Computed values

| formula | space group | system | experiment | theory | remark | result |
|---|---|---|---|---|---|---|
| Mg2SiO4 | P-3m1 | - | Mg2SiO4 (Pnma): volume = 10.37 Å³/atom (diffraction) | rigid-ion Morse (force field) | - | volume 10.8 Å³/atom |
| Sc4GaC2Bi | P-6m2 | - | - | DFT-r2SCAN | - | volume 18.0 Å³/atom |
| InSeF | C2/m | sheet, 2 layers | - | BEEF-vdW | - | ionization energy 6.37 eV |
| Ca4Zn3In | I4/mmm | (100) surface, 5.2 Å film | - | DFT-r2SCAN | - | mean distance to the nearest neighbour 3.020 Å; distance between the film's outermost nuclei 2.951 Å; shortest distance between two atoms 2.967 Å |
| Zr5Ge3N | P6_3/mcm | - | - | DFT-HSE06 | - | density of states within about 0.4 eV of the Fermi level 0.349 states/eV per atom |
| alpha-Mg2C3 | - | - | - | TM | - | theoretical widest gap near the Fermi level 1.661 eV; theoretical gap between filled and empty levels 1.661 eV |
| SnCd2HgSe4 | I-4 | - | - | SCAN | doubtful: it includes the strain energy of another functional's geometry | energy of mixing from SnHg3Se4 and SnCd3Se4 in the I-42m structure 3.494 meV/atom |
| TiTaW2 | P4mm | neutral H interstitial, 32-site supercell, all Δμ = 0 relative to the elemental phases | - | PET-OMat-S (machine-learned potential) | - | formation energy -0.56 eV |
| SrAg6F8 | R-3 | Br atom occupying a F lattice site (7-fold site), 1-in-16 replacement | - | DFT-r2SCAN | - | theoretical widest gap near the Fermi level 1.161 eV; theoretical gap between filled and empty levels 1.161 eV |
| Sr2OBr2 | Ibam | - | - | DFT-HSE06 | - | theoretical widest gap near the Fermi level 4.765 eV; theoretical gap between filled and empty levels 4.765 eV |
| Ti3C2Si | P63/mmc | Sn substituting for Si, 1 in 8 | - | DFT-r2SCAN | - | lattice constant a 3.076 Å; lattice constant c 17.82 Å; mean distance from the doped site to its 6 nearest neighbours 2.798 Å; change in volume per atom 1.342 % |
| Sn2SSe3 | P3m1 | Al atom occupying a Sn lattice site (site 1 of 4), 1-in-12 replacement | - | rVV10 | - | substitution energy -0.65 eV |
| Mg4HfAg5 | P4/mmm | (101) surface plane, 6.3-Å-thick slab | - | DFT-r2SCAN | - | surface energy 1.22 J/m2 |
| Fe14AlSi | P4/mmm | - | - | r2SCAN+rVV10 | - | density of states within about 0.4 eV of the Fermi level 0.581 states/eV per atom; spin polarisation near the Fermi level -38.81 %; largest spin moment on one atom 2.803 μB |
| InGa2AlAs4 | Pmm2 | Cd atom occupying an In lattice site, 1-in-4 replacement | - | DD-RSH-CAM | - | theoretical gap between filled and empty levels 0.000 eV |
| Mg3Y3IrPt2 | P-62m | (10-10) surface plane, 18.9-Å-thick slab | - | HISS | - | work function 3.10 eV |
| Zr6VSb2 | P31m | neutral Zr vacancy (11-fold site), 27-atom cell | - | DFT-r2SCAN | doubtful: the average over energy may be far from the value at the Fermi level itself, and can even change the other way | density of states within about 0.4 eV of the Fermi level 0.870 states/eV per atom |
| Zr2TiSnS8 | P2/m | N atom occupying a S lattice site (site 2 of 4), 1-in-16 replacement | - | r2SCAN-L | - | theoretical gap between filled and empty levels 0.000 eV |
| Sc3In2Ga2N7 | R3m | - | - | PET-MAD-S 1.6 (machine-learned potential) | - | shear modulus (Hill average) 103.4 GPa; Young's modulus (Hill average) 267.1 GPa; elastic constant C11 394.0 GPa; elastic constant C12 149.0 GPa; elastic constant C13 105.5 GPa; elastic constant C33 415.4 GPa |
| pyrite-type SnO2 | Pa-3 | Mg substituting for Sn, 1 in 16 | - | N12 | - | substitution energy 1.95 eV |
| SrPt2In2 | C2/m | (110) surface, 12.1 Å film | - | r2SCAN+SOC | - | density of states within about 0.2 eV of the Fermi level 0.494 states/eV per atom |
| MgCdZnTe3 | Imm2 | (010) surface plane, 11.2-Å-thick slab | - | r2SCAN+rVV10 | - | ionization energy 5.62 eV |
| La3Pd2CuAl3 | P-62m | (10-10) surface plane, 6.3-Å-thick slab | - | DFT-HSE06 | - | theoretical band gap 0.00 eV |
| BaSrBiF2 | I4mm | neutral interstitial F, 25-site supercell, all Δμ = 0 relative to the elemental phases | - | DFT-r2SCAN | doubtful: it includes the strain energy of another functional's geometry | formation energy -4.30 eV |
| CoCrO4 | C2/c | Nb atom occupying a Cr lattice site, 1-in-6 replacement | - | DFT-r2SCAN | - | theoretical widest gap near the Fermi level 0.467 eV; theoretical gap between filled and empty levels 0.043 eV |
| Zr4N3 | P-1 | Mo atom occupying a Zr lattice site (5-fold site), 1-in-16 replacement | - | DFT-HSE06 | doubtful: it includes the strain energy of another functional's geometry | substitution energy 3.21 eV |
| δ-Al3Ni2 | P-3m1 | - | - | DFT-PBEsol | - | density of states within about 0.4 eV of the Fermi level 0.284 states/eV per atom |
| CaAu10Cu2 | P-1 | neutral N interstitial, 26-site supercell, all Δμ = 0 relative to the elemental phases | - | PET-OMat-S (machine-learned potential) | - | formation energy 2.19 eV |
| scheelite-type HfGeO4 | - | W atom occupying a Ge lattice site, 1-in-4 replacement | - | optB86b-vdW | doubtful: it includes the strain energy of another functional's geometry | substitution energy 0.98 eV |
| γ-GaSe | - | Zn atom occupying a Se lattice site (site 2 of 2), 1-in-14 replacement | undoped GaSe (R3m): band gap = 2.0 eV | TASK | - | theoretical widest gap near the Fermi level 0.836 eV; theoretical gap between filled and empty levels 0.757 eV |
| MoPt4 | C2/m | Zn atom occupying a Pt lattice site, 1-in-24 replacement | - | r2SCAN+rVV10 | - | density of states within about 0.4 eV of the Fermi level 0.734 states/eV per atom |
| Ti2PtAgAl2 | P-6m2 | - | - | DFT-HSE06 | doubtful: it includes the strain energy of another functional's geometry | formation energy -0.58 eV/atom |